Calculated properties

When a neutral vanadium monovacancy in TiVO4 (space group P1) (36-atom cell) is calculated with revPBE, the net spin moment of the cell is 0.993 μB and the largest spin moment on one atom is 0.388 μB.
We ran r²SCAN+SOC on C-site Al (site 1 of 3) in C3GeSi6 (space group Cm) (1 in 9) and found that its density of states within about 0.4 eV of the Fermi level is 0.129 states/eV per atom.
We ran SevenNet-l3i5 (machine-learned potential) on ScInO3 (space group R-3) (remark: without LO-TO splitting) and found that its highest zone-center phonon frequency is 591 cm⁻¹.
We ran DFT-PBE on Zr3NbC4 (space group R-3m) and found that its density of states within about 0.4 eV of the Fermi level is 0.243 states/eV per atom.
We ran DFT-PBEsol on the (110) VTaC2 surface (space group P4/mmm) (4.4 Å film) and found that its work function is 3.8 eV.
In the lab, AlN (P63mc) shows an ionisation energy of 9.5 eV (air-exposed epitaxial film, unchanged after sputter and anneal, synchrotron ARUPS). We ran RPBE on the (10-10) wurtzite AlN surface (space group P63mc) (16.2 Å film) and found that its ionization potential is 5.5 eV.
When Ga4Al4PNSb6 (space group I-42m) is calculated with PET-OMAD-S (machine-learned potential), the shear modulus (Hill average) is 29.02 GPa, the Young's modulus (Hill average) is 74.68 GPa, the highest zone-centre vibration of the computed cell is 443.8 cm⁻¹, the energy of mixing from Ga2Al2PSb3 and Ga2Al2NSb3 in the P-4m2 structure is -24.70 meV/atom, the Poisson's ratio (Hill average) is 0.287 and the Vickers hardness (empirical estimate) is 4.382 GPa.
We ran DFT-PBEsol on the (110) alpha-Ca surface (9.8 Å film) and found that its density of states within about 0.2 eV of the Fermi level is 1.322 states/eV per atom.
When a neutral Cu antisite on the Al site in CuCoAl2 (space group P4/mmm) (32-atom cell) is calculated with DFT-PBE, the density of states within about 0.4 eV of the Fermi level is 0.445 states/eV per atom.
When the (11-20) FePd surface (space group R-3m) (5.4 Å film) is calculated with DFT (r2SCAN), the density of states within about 0.2 eV of the Fermi level is 0.675 states/eV per atom, the spin polarisation near the Fermi level is -65.78 % and the largest spin moment on one atom is 3.205 μB.
When N-site O in Zr2AlN (space group P63/mmc) (12.5% O) is calculated with DFT-PBE, the density of states within about 0.4 eV of the Fermi level is 0.396 states/eV per atom.
We ran DFT (r2SCAN) on Se-site Bi (6-fold site) in a sheet of Sb4SSe2Te3 (1 in 4) (remark: doubtful) and found that its calculated widest gap near the Fermi level is 0.524 eV.
We ran DFT (LDA) on the (100) D022 TiAl3 surface (3.8 Å film) and found that its density of states within about 0.2 eV of the Fermi level is 1.090 states/eV per atom.
When the (010) Ti3CrN4 surface (space group C2/m) (5.9 Å film) is calculated with DFT (r2SCAN), the net magnetic moment is 0.4 μB per atom.
We ran DFT-PBEsol on MgZn2O3 (space group P3m1) and found that its lattice constant a is 3.256 Å and its lattice constant c is 15.50 Å.
As measured, bulk MgGeO3 (Pbca) has an optical gap of 5.68 eV (polycrystal, 295 K, diffuse reflectance). When the (001) surface of clinopyroxene MgGeO3 (space group C2/c) (7.7 Å film) is calculated with HSEsol (remark: doubtful: the cells may differ in a second way, such as a distortion that only some of them made, so their differences needn't come from the stated change), the calculated band gap is 3.4 eV.
When the (010) PtNiGe2 surface (space group Pmc21) (17.9 Å film) is calculated with DFT-PBEsol, the work function is 4.8 eV.
We ran DFT (r2SCAN) on the (11-20) surface of VNbC2 (space group P-6m2) (4.4 Å film) and found that its work function is 3.8 eV.
We ran PBE+D3(BJ) on ordered In0.75Ga0.25Se (space group P3m1) and found that its lattice constant a is 3.954 Å and its lattice constant c is 16.55 Å.
When Sb substituting for Se in trigonal Se (space group P3221) (11.1% Sb) is calculated with PBE+D3(BJ), the lattice constant a is 4.054 Å, the lattice constant c is 5.159 Å, the mean distance from the doped site to its 2 nearest neighbours is 2.669 Å and the change in volume per atom is -0.235 %.
Experiment gives InN (P63mc) a band gap of 0.7 eV (photoluminescence). When wurtzite InN is calculated with HSE06+D3(BJ), the calculated band gap is 0.7 eV.
We ran DFT-PBE on CdHg3SeTe3 (space group Cm) and found that its calculated band gap is 0.0 eV.
We ran DFT-PBE on the (11-20) Co2NiSi6 surface (space group P-3m1) (7.6 Å film) and found that its surface energy is 1.6 J/m².
When a (110) thin film of Nb (about 12 Å thick, with Ni for the outermost Nb) is calculated with DFT-PBEsol, the density of states within about 0.2 eV of the Fermi level is 1.268 states/eV per atom.